crystal & symmetry & case & functional & remark & calculated band gap [eV] & observed \\
\hline
Y$_{6}$NiBr$_{10}$(010) surface & P$\bar{1}$ & film 8.1 angstroms in thickness & MS-B86bl & - & 0.82 & - \\
orthorhombic Mo$_{2}$C(110) surface & - & film 11.1 angstroms in thickness & HISS & - & 0.00 & bulk Mo2C (alpha-Mo2C, orthorhombic, Pbcn): band gap = 0 eV (a metal, no gap) \\
FrK2Ag3Bi2 & R-3m & - & TPSS & - & 1.01 & - \\
BaRhPdSb$_{2}$ & - & (100)-oriented slab, ~9 Å thick, indexed on the ordered crystal's axes & DFT-HSE06 & - & 0.00 & - \\
InAs(001) surface & P4$_{2}$/mnm & film 6.5 angstroms in thickness & mTASK & - & 1.10 & bulk InAs (F-43m): band gap = 0.36 eV \\
TiMo2S6 & Cm & sheet, 2 layers & HSE06+D3(BJ) & - & 0.47 & - \\
MgHg$_{4}$Te$_{5}$(010) surface & R3m & film 6.9 angstroms in thickness & DFT-HSE06 & doubtful: the cell's symmetry or starting geometry may have kept it from a lower structure & 1.63 & - \\
Ag$_{2}$AuVSe$_{4}$ & P$\bar{4}$2m & - & DFT (LDA) & - & 0.29 & - \\
delafossite YCuO$_{2}$(10$\bar{1}$0) surface & R$\bar{3}$m & film 6.1 angstroms in thickness & DFT-HSE06 & - & 0.44 & bulk YCuO2 (phase not stated): optical gap = 3.5 eV \\
AgCuAl3 & P-3m1 & - & BLYP & - & 0.00 & - \\
Ce$_{2}$Pd$_{2}$Pb & P4/mbm & - & HSEsol & - & 0.00 & - \\
Cd$_{5}$Hg$_{7}$S$_{10}$Se$_{2}$ & Pm & - & TASK & - & 0.79 & - \\